Q: What does PET-MAD-S 1.6 (machine-learned potential) give for Cl4Hf2SSe [P4/mmm]?
A: The shear modulus (Hill average) is 30.67 GPa, the Young's modulus (Hill average) is 78.24 GPa, the elastic constant C11 is 120.4 GPa, the elastic constant C12 is 12.68 GPa, the elastic constant C13 is 18.50 GPa and the elastic constant C33 is 198.4 GPa.

Task: estimate the PBE result for HgS2Zn [R3m].
Answer: volume 23.4 Å³ per atom

Q: What does LDA give for PtSn2Zn [P-3m1]?
A: The volume is 20.2 Å³ per atom.

Task: estimate the LDA result for PZT 50/50 (Pb2ZrTiO6) [Pmm2] (+1.5% biaxial strain in the (010) plane).
Answer: volume 13.4 Å³ per atom

Q: What does PBEsol give for HfO6Sr2Zr [P4/mmm]?
A: The bulk modulus is 170 GPa.

Task: estimate the r2SCAN result for AsGa2InSb2 [P3m1] (at 6 GPa).
Answer: hole mass (harmonic mean over directions) 0.107 m_e

Task: estimate the EAM (force field) result for Fe2Ni5Pt [Pmm2] (+2% uniaxial strain along [001]).
Answer: energy relative to the unstrained cell 1.195 meV/atom and uniaxial stress, positive in tension 1.791 GPa

Task: estimate the WC result for C4GeSi3 [P3m1] (+1.5% uniaxial strain along [0001]).
Answer: hole mass (harmonic mean over directions) 0.567 m_e

Q: What does revPBE give for ReRu3 [P63/mmc]?
A: The density of states within about 0.2 eV of the Fermi level is 0.679 states/eV per atom.

Q: What does r2SCAN give for AuCu3OS [R3m] (on the lattice of AgCu3OS)?
A: The theoretical band gap is 0.19 eV.

Task: estimate the r2SCAN result for Ge2Lu [Cmmm] (+2% biaxial strain in the (100) plane).
Answer: volume 20.6 Å³ per atom

Task: estimate the PBEsol result for an isolated sheet of GeO3Si (on the lattice of GeTiO3).
Answer: ionization potential 5.65 eV

Task: estimate the r2SCAN result for cubic perovskite sodium magnesium fluoride.
Answer: density 2.948 g/cm³, mean distance to the nearest neighbour 2.105 Å, lattice constant a 3.887 Å and shortest distance from Mg to another atom 1.944 Å
When it is measured, a = 3.955 Å (perovskite, high-temperature form, above 900 C). When NaMgF3 (neighborite, Pnma) is measured, the density is 3.058 g/cm³ (X-ray density).

Q: What does PBEsol give for PPb [Fm-3m] (at 4 GPa)?
A: The density of states within about 0.2 eV of the Fermi level is 0.332 states/eV per atom and the mean Fermi velocity is 13.93 10⁵ m/s.

Task: estimate the PBE result for NbPO5 [Cc] (remark: doubtful: the cell's symmetry or starting geometry may have kept it from a lower structure).
Answer: mean electron effective mass 1.53 electron masses

Task: estimate the PBE result for Dy2KRbS4 [C2/m].
Answer: density 4.427 g/cm³, mean distance to the nearest neighbour 2.895 Å, lattice constant a 15.24 Å, lattice constant b 4.077 Å, lattice constant c 7.063 Å and β of the conventional cell 98.83 °

Task: estimate the LDA result for silver(I) bromide (AgBr) [Fm-3m] (remark: without LO-TO splitting).
Answer: highest zone-center phonon frequency 98 cm⁻¹
When it is measured, the highest zone-centre phonon is 79 cm⁻¹ (290 K, far-infrared reflection).

Q: What does PBEsol give for Mg2O6SiSn [R3] (on the lattice of Mg2GeSiO6)?
A: The lowest optical phonon at the zone centre (negative if imaginary) is 208.0 cm⁻¹.

Q: What does PBE give for As2O7Pb2 [Fd-3m]?
A: The formation energy is -1.00 eV per atom.

Q: What does PET-OMat-S (machine-learned potential) give for manganese chromite (MnCr2O4) [I41md] (remark: doubtful)?
A: The volume is 11.4 Å³ per atom.
Experimentally, MnCr2O4 (Fd-3m) has a volume of 10.72 Å³/atom (diffraction).

Task: estimate the PBE result for In3N4Sc [Pm-3m] (+2.4% uniaxial strain along [111]).
Answer: volume 12.9 Å³ per atom

Q: What does PBEsol give for lanthanum scandate (LaScO3) [P3m1] (on the lattice of LaYO3)?
A: The lowest optical phonon at the zone centre (negative if imaginary) is 115.8 cm⁻¹, the mean electronic relative permittivity is 4.956, the long-wavelength refractive index (mean over directions) is 2.226 and the birefringence (extraordinary less ordinary index) is -0.043.
Experimentally, LaScO3 (Pnma) has a refractive index of 2.11 (film, ellipsometry at 400 nm).

Q: What does PET-OMAD-S+D3(BJ) (machine-learned potential) give for Al2AsSb [P-4m2] (P222 order)?
A: The volume is 25.1 Å³ per atom.

Q: What does rVV10 give for SSeZn2 [P3m1] (+1% biaxial strain in the (0001) plane)?
A: The energy relative to the unstrained cell is 1.744 meV/atom and the mean in-plane stress, positive in tension is 1.301 GPa.

Task: estimate the PBE result for AgO4V2 [I41/amd] (spins ferromagnetic).
Answer: formation energy -1.77 eV per atom

Q: What does PBEsol give for beta-copper(II) pyrophosphate [C2/m] (at 3 GPa)?
A: The net magnetic moment is 0.17 μB per atom.

Task: estimate the r2SCAN+D3(BJ)-ATM result for LiNbS3 [R3c].
Answer: volume 19.1 Å³ per atom

Q: What does r2SCAN give for Pd3PtSi4 [Pm]?
A: The shortest distance from Si to its first shell of neighbours is 2.415 Å and the longest distance from Si to its first shell of neighbours is 2.805 Å.

Task: estimate the HSE06@PBE result for AlBN2 [P3m1] (+1% biaxial strain in the (0001) plane).
Answer: theoretical band gap 5.67 eV

Task: estimate the MACE-MPA-0 (machine-learned potential) result for As4BaFe4K [C2/m] (+1.5% biaxial strain in the (100) plane).
Answer: volume 19.7 Å³ per atom

Task: estimate the PBE result for Hf3Zr2N5 [R-3m] (-1.5% biaxial strain in the (0001) plane, other dimensions held) (remark: doubtful).
Answer: energy relative to the unstrained cell 10.66 meV/atom

Q: What does revPBE+D3 give for disilicon dinitride oxide (Si2N2O) [Cmc21]?
A: The mean electron effective mass is 0.62 electron masses.